DFT results

Compound  Space group  Theory  Remark  Atomic volume [Å³ per atom]  experiment
4H-Ag  P63/mmc  PBEsol  -  17  volume = 18.04 Å³/atom (diffraction)
MnFe2Ni  P-6m2  r2SCAN  doubtful  12  -
Sc4Au3Sn  C2/m  PBEsol  -  20  -
Sn5S6  C2/m  BEEF-vdW  -  28  -
HgGeO3  R-3c  PBEsol  -  11  -
Ta6Mo  I4/mmm  EAM (force field)  -  18  -
AuCoS2  R-3m  PET-OMat-S (machine-learned potential)  -  17  -
Ag2CdSiS3Te  Cm  PBEsol  -  23  -
Ni  Fm-3m  r2SCAN  -  11  volume = 10.94 Å³/atom (293 K, diffraction)
Ta2RuAl3  P63/mmc  SevenNet-0 (machine-learned potential)  -  16  -
Fe4Pd5  I4/mmm  PET-OMat-S (machine-learned potential)  -  14  -
Mg2TaN3  Cmc21  r²SCAN+D3(BJ)-ATM  -  13  -
MgCd3S2Te2  Cm  PET-MAD-S 1.6+D3(BJ) (machine-learned potential)  -  29  -
Pt3Sn2SeS9  Cm  rev-vdW-DF2  -  21  -
KMnF6  R-3m  r2SCAN  -  13  -
BaPbCr2O8  I-4  PBEsol  -  15  -
Ni5Cu6  C2/m  r2SCAN  -  11  -
Mg4Hf4Sb3As  Amm2  PBEsol  -  22  -
Hf3Ti9Ga4N2  Fmmm  PBEsol  -  15  -
Ga4C3  C2/m  PET-OMat-S (machine-learned potential)  -  13  -
Hf2TiSi2  C2/m  PBEsol  -  17  -
Mg2ZnS2Se  I4mm  PBEsol  -  18  -
Ta5NbIn2  I4/mmm  HISS  -  19  -
Mn4Co2SnSi  P-4m2  PBEsol  doubtful  12  -